copper mercury indium telluride (CuHgInTe<sub>3</sub>) [P2<sub>1</sub>, No. 4] was studied in Boltzmann equation in r2SCAN, where its ratio of coherence conductivity κ<sub>c</sub> to total lattice thermal conductivity κ<sub>L</sub> at room temperature (BTE with the r2SCAN functional) equals 10.01 %, its mode-averaged phonon linewidth normalized by frequency at room temperature with the r2SCAN meta-GGA equals 3.8 % and its average κ<sub>L</sub> at room temperature (BTE, r2SCAN) equals 1.18 W/(m K).
Within r2SCAN+U, AcCuO2 [R-3m] is found to have a computed band-gap energy of 3.09 eV.
Within r2SCAN+U, titanium vanadium oxide (TiV<sub>2</sub>O<sub>7</sub>) [P2<sub>1</sub>/c, No. 14] (temperature: 300) is found to have a κ<sub>L</sub> along c at room temperature (r2SCAN+U, phonon BTE) of 1.81 W/(m K).
ordered In<sub>0.25</sub>Ga<sub>0.75</sub>N [Cmc2<sub>1</sub>, No. 36] was studied in r2SCAN meta-GGA, where its computed band-gap energy equals 1.49 eV. Experiment gives In0.25Ga0.75N (alloy, wurtzite, P63mc) a band gap of 2.71 eV (film, spectroscopic ellipsometry).
lithium samarium iridium oxide (LiSm<sub>9</sub>Ir<sub>4</sub>O<sub>24</sub>) [I4<sub>1</sub>, No. 80] was studied in r2SCAN meta-GGA (remark: 4f moments left out), where its largest local moment equals 0.78 μB, its magnetization equals 0.00 T and its energy change from FM to the most stable non-FM ordering equals -14 meV per magnetic atom.
Sr<sub>10</sub>(AsO<sub>4</sub>)<sub>6</sub>(O<sub>2</sub>) [P-3, No. 147] was studied in HSE06 hybrid DFT, where its computed direct band gap equals 4.28 eV.
Within r2SCAN meta-GGA, an AuCu3-type ScIn<sub>3</sub>(1 1 1) slab [Pm-3m, No. 221] is found to have a work function φ of 4.09 eV.
Cu<sub>8</sub>ZnCoTa<sub>6</sub>O<sub>24</sub> [P1, No. 1] was studied in r2SCAN+U, where its computed band-gap energy equals 1.01 eV.
Within r2SCAN meta-GGA, an ordered Cd<sub>0.5</sub>Zn<sub>0.5</sub>Br<sub>2</sub>(1 0 0) slab [I4<sub>1</sub>cd, No. 110] is found to have a surface energy of 0.15 J m-2.
NbGaSi [Cmcm] was studied in rev-vdW-DF2, where its net magnetic moment μ equals 0.00 Bohr magnetons per atom.
Ni<sub>3</sub>TeO<sub>6</sub> [R3, No. 146] was studied in r2SCANh (remark: the magnetic order is undecided), where its largest local moment equals 1.69 μB, its magnetization equals 0.00 T and its energy change from FM to the most stable non-FM ordering equals -10 meV per magnetic atom. As measured, Ni3TeO6 (R3) has an ordered moment of 2.03 μB (for Ni, neutron powder diffraction).
Within r2SCAN meta-GGA, LiCa2In [Fm-3m] is found to have a bulk modulus B of 29 GPa.
rhodium boride (Rh<sub>3</sub>B<sub>2</sub>) [R-3c, No. 167] was studied in r2SCAN meta-GGA, where its bulk modulus B equals 246 GPa.
Within HSE06 hybrid DFT, BiTaNb2S6 [P6322] is found to have a volume per atom of 20.5 Å3/atom.
Mg<sub>3</sub>B<sub>4</sub>O [P-3m1, No. 164] was studied in r2SCAN meta-GGA, where its E<sub>f</sub> equals -0.86 eV atom⁻¹.
Within r2SCAN meta-GGA, the Ni-Pd compound NiPd<sub>3</sub> [I4/mmm, No. 139] is found to have a volume per atom of 14.0 Å3/atom.
Within Boltzmann equation in the hybrid HSE06, rock-salt BaO (temperature: 300) is found to have a HSE06-BTE average phonon linewidth normalized by frequency at room temperature of 11.14 %.
Within r2SCAN+rVV10, AlGeSe [R-3m] is found to have a net magnetic moment μ of 0.00 Bohr magnetons per atom.
A (0 0 1)-oriented surface of rubidium barium oxide (RbBa<sub>3</sub>O<sub>2</sub>) [Pmmn, No. 59] was studied in r2SCAN meta-GGA, where its work function φ equals 2.10 eV.
Sc3O2S2 [P-6m2] was studied in r2SCAN meta-GGA, where its crystallographic density D<sub>x</sub> equals 3.71 g/cm^3, its decomposition energy ΔE<sub>d</sub> (compound minus competing phases) equals 26 meV per atom, its cohesive energy equals 6.34 eV atom⁻¹ and its density of states at the Fermi level equals 0.24 per eV per atom.
Na<sub>2</sub>Sb<sub>5</sub>O<sub>12</sub> [R3, No. 146] was studied in r2SCAN meta-GGA, where its volume per atom equals 13.6 Å3/atom.
Within r2SCAN+U, the (01-12) surface of Ba2NiTeO6 [R-3m] is found to have an ionization potential of 4.53 eV.
Within r2SCAN meta-GGA, a Mo<sub>2</sub>CH(10-17) slab [R-3m, No. 166] is found to have a work function φ of 4.19 eV.
Within r2SCAN meta-GGA, Li<sub>4</sub>Al<sub>2</sub>Ti<sub>5</sub>Nb<sub>4</sub>O<sub>25</sub> [Cmc2<sub>1</sub>, No. 36] is found to have a crystallographic density D<sub>x</sub> of 3.97 g/cm^3, a decomposition energy ΔE<sub>d</sub> (compound minus competing phases) of 35 meV per atom and a cohesive energy of 6.37 eV atom⁻¹.